DFT results

MACE-MPA-0 (machine-learned potential) run on ordered Sn0.5Si0.5O2 (No. 3) (remark: without LO-TO splitting) finished: highest-frequency Γ mode without LO–TO splitting = 1002 cm⁻¹
PET-OMat-S (machine-learned potential) run on Pb6SSe3Te2 (No. 6), -1.5% uniaxial strain along [001] finished: volume per atom = 31.1 Å³/atom
GGA-PBE run on ZrTiO4 (P21212), -1.5% biaxial strain in the (010) plane (remark: doubtful) finished: static dielectric constant κ = 92.7 [expt.: unstrained ZrTiO4 (disordered (high-temperature form), Pbcn): static permittivity 42.4 (ceramic, at 8.3 GHz, 94% dense, quenched, cation-disordered)]
PET-OMAD-S (machine-learned potential) run on In4Ga2N3As3 (Cm) finished: lowest zone-centre optic mode frequency (negative when imaginary) = 52.95 cm⁻¹
HSE06@PBE run on Ge3Si3N8 (Pm), -3% biaxial strain in the (001) plane finished: calculated band gap E_g = 4.68 eV
r2SCAN+SOC run on wurtzite CdS (P63mc) finished: G_VRH = 16.96 GPa, Hill-averaged Young's modulus = 46.52 GPa, elastic stiffness coefficient c11 = 84.43 GPa, elastic stiffness coefficient c12 = 51.92 GPa, elastic stiffness coefficient c13 = 44.70 GPa, elastic stiffness coefficient c33 = 92.93 GPa [expt.: shear modulus 15 GPa, Young's modulus 45 GPa, C11 86.5 GPa (greenockite, single crystal, 298 K), C12 54 GPa, C13 46.2 GPa (hexagonal, single crystal), C33 93.8 GPa (hexagonal, class 6mm)]
GFN1-xTB (tight binding) run on ordered Mo0.75W0.25S2 (No. 44), +1% biaxial strain in the (010) plane (remark: doubtful: it relaxed to a cell whose proportions differ from the given one's by over 8%) finished: calculated band gap E_g = 0.86 eV
HSE06@PBE run on SnGeSi2O8 (P3) finished: calculated min. direct gap = 5.411 eV
GGA-PBE run on CdHgSTe (No. 25) finished: volume per atom = 31.2 Å³/atom
LDA run on NbReS2Se2 (No. 160) (remark: doubtful: the average over energy may be far from the value at the Fermi level itself, and can even change the other way) finished: density of states within about 0.2 eV of the Fermi energy = 0.654 states/eV per atom
PET-OMat-S (machine-learned potential) run on FeZn13 (C2/m), +4.5% shear strain between [100] and [010] finished: total energy per atom referenced to zero strain = 4.253 meV atom⁻¹, shear stress σ_s = 2.087 GPa
GGA-PBEsol run on Si3C2Ge (I-4m2), +1.6% uniaxial strain along [110], other dimensions held finished: nearest-neighbor distance averaged over all atoms = 2.001 angstrom, shortest Ge–neighbor distance in the first coordination shell = 2.325 angstrom, distance from Ge to its farthest first-shell neighbor = 2.325 angstrom